DFT results

La2CrRh3As4 (P-4m2) | DFT (r2SCAN) | states at the Fermi level per eV per atom of its element (La 5d) 0.36 | states at the Fermi level per eV per atom of its element (La 4f) 0.093 | states at the Fermi level per eV per atom of its element (Cr 3d) 0.61 | states at the Fermi level per eV per atom of its element (Rh 4d) 0.49 | states at the Fermi level per eV per atom of its element (As 4s) 0.038 | states at the Fermi level per eV per atom of its element (As 4p) 0.26
LaCrPoO6 (P-31c) | DFT (r2SCAN) | electron mass (in the ab plane) 4.3 m_e | electron mass (along c) 3.5 m_e
NiO₆RuSr₂ (I4/m, no. 87), 99Ru Mössbauer spectrum | DFT (r2SCAN) | isomer shift against Ru metal (Ru) 0.25 mm/s | quadrupole coupling (Ru) -0.20 mm/s | field gradient Vzz (Ru) -2.53 ×10²¹ V/m² | field gradient's asymmetry (Ru) 0.00
CsPdTe (C2/m, no. 12) | r²SCAN+rVV10 | states at Fermi level with spin-orbit coupling 0.33 per eV per atom
Ge₂P₆Sr₅ (Pbam, no. 55) | r²SCAN+rVV10 | mean Bader charge (Sr) 1.43 e | mean Bader charge (Ge) 0.55 e | mean Bader charge (P) -1.37 e
Al₂Nb₂Zr (P4/mbm, no. 127) | DFT (r2SCAN) | mean Bader basin volume (Zr) 16.6 Å³ | mean Bader basin volume (Nb) 20.4 Å³ | mean Bader basin volume (Al) 16.6 Å³
SrCrO₄ (strontium chromate) (P2₁/c, no. 14) | DFT (r2SCAN) | field gradient Vzz (Sr) 5.27 ×10²¹ V/m² | field gradient's asymmetry (Sr) 0.30 | quadrupole coupling size (Sr) 38.9 MHz | highest NQR line (Sr) 6.43 MHz | field gradient Vzz (Cr) 1.57 ×10²¹ V/m² | field gradient's asymmetry (Cr) 0.93; vs experimental value: field gradient asymmetry 0.33 (for Sr, by nuclear magnetic resonance), quadrupole coupling 35 MHz (for Sr, for ⁸⁷Sr, by nuclear magnetic resonance)
Sr₂FeMoO₆ (SFMO) (P2₁/c, no. 14) | r²SCAN+U | energy of formation -2.56 eV/atom